HfPdRhSn(110) (F-43m, No. 216), 9.2 Å film / PET-OMAD-S (machine-learned potential) / surface energy σ: 1.25 J/m2
AlInLa4O (I4mm, No. 107) / PBEsol / average volume per atom: 28.1 Å³/atom
Ti7MoC4 (R3m), neutral C vacancy (next to 6 Ti), 24-atom cell, from the pure elements / r2SCAN+SOC / E_form: 3.04 eV
CsGaSe2 (C2/c, No. 15) / HSE06 / lattice parameter along the a axis: 7.934 Å / unit-cell edge length b: 12.72 Å / cell parameter along the c axis: 6.213 Å [measured: a = 7.65 Å (293 K, powder X-ray diffraction, on the paper's own axes)]
ZrTi2Co6P6 (Fmmm) / r2SCAN / ΔHf: -0.82 eV atom⁻¹
ordered Mg0.5Cd0.5S (P-4m2, No. 115) / r2SCAN / average volume per atom: 24.0 Å³/atom
CoCr2GaO6 (R3, No. 146), substitutional nickel impurity at the cobalt site (NiCo), 14.3% Ni / HSE03 (remark: doubtful) / calculated largest spacing between adjacent energy levels near the Fermi level: 1.545 eV / calculated HOMO-LUMO energy gap ΔEHL: 0.936 eV / net spin magnetic moment per cell: 39 μ_B / maximum local spin moment: 2.881 μ_B
AuIrNb6 (Pm-3, No. 200) / PET-OMat-S (machine-learned potential) / compression modulus: 192 GPa
BaAu2Ga2 (I4/mmm), (100) surface, 9.1 Å film / r2SCAN / mean nearest-neighbor separation: 2.778 Å / separation of the film's two opposite outermost atomic planes: 6.881 Å / minimum nearest-neighbour distance: 2.598 Å
LaPdTl (P31m, No. 157), neutral interstitial nitrogen (N(i)), 27-atom cell / r2SCAN+SOC / D(E) averaged from about 0.4 eV below to about 0.4 eV above EF: 0.604 states/eV per atom
ordered Cd0.5Hg0.5Se(010) (Cm, No. 8), 8.7 Å film / r2SCAN / calculated band gap Eg: 1.22 eV
Hf2O8TiZr (P-42m, No. 111), neutral vacancy on the hafnium sublattice (VHf), 24-atom cell, from the pure elements / optB86b-vdW (remark: doubtful: it includes the strain energy of another functional's geometry) / E_form: 17.08 eV